MoNiAl [#187] by LDA (VWN) => calculated E_gap 0.00 eV
Sr₂ScNbO₆ [#12], +2.4% shear strain between [001] and [010] by HSE06 => calculated E_gap 4.54 eV
Rb₂ZnH₄ [#139] by HSE06 => calculated E_gap 2.54 eV
TeO₂ [#43], +1.5% shear strain between [100] and [010] by MVS => calculated E_gap 3.86 eV [measured: unstrained TeO2 (α, P41212): optical gap = 3.75 eV]
KNaNb₂O₆ [#6] by HSE06 => calculated E_gap 3.34 eV
Ta₂NiAl₃ [#194], at 20 GPa by vdW-DF-cx => calculated E_gap 0.00 eV
delafossite ScCuO₂ [#166] by HSE06 => calculated E_gap 3.78 eV [measured: optical gap = 3.88 eV (3-layer polytype, powder, UV-vis absorption spectra)]
15R-SiC [#160], -1.6% uniaxial strain along [11-20] by r²SCAN => calculated E_gap 2.16 eV [measured: unstrained SiC (15R, R3m): band gap = 3.0 eV (indirect)]
Li₂TaNb₅O₁₆ [#1] by r²SCANh => calculated E_gap 4.21 eV
NaScO₂ [#194] by WC => calculated E_gap 3.94 eV
InAlPAs [Pmc21], on the lattice of InAlPSb by HSE06 => calculated E_gap 1.08 eV
ScSb₂Se₂S₂Br [#12] by HSEsol => calculated E_gap 1.82 eV
Mg₂BiN [#166] by r²SCAN => calculated E_gap 0.00 eV
LaRhCo₂ [#166] by PBEsol+DMFT => calculated E_gap 0.00 eV
NaAgCaSnS₄ [#82] by r²SCAN => calculated E_gap 2.02 eV
LaBiO₂Br₂ [#99] by DD-r²SCANH => calculated E_gap 3.53 eV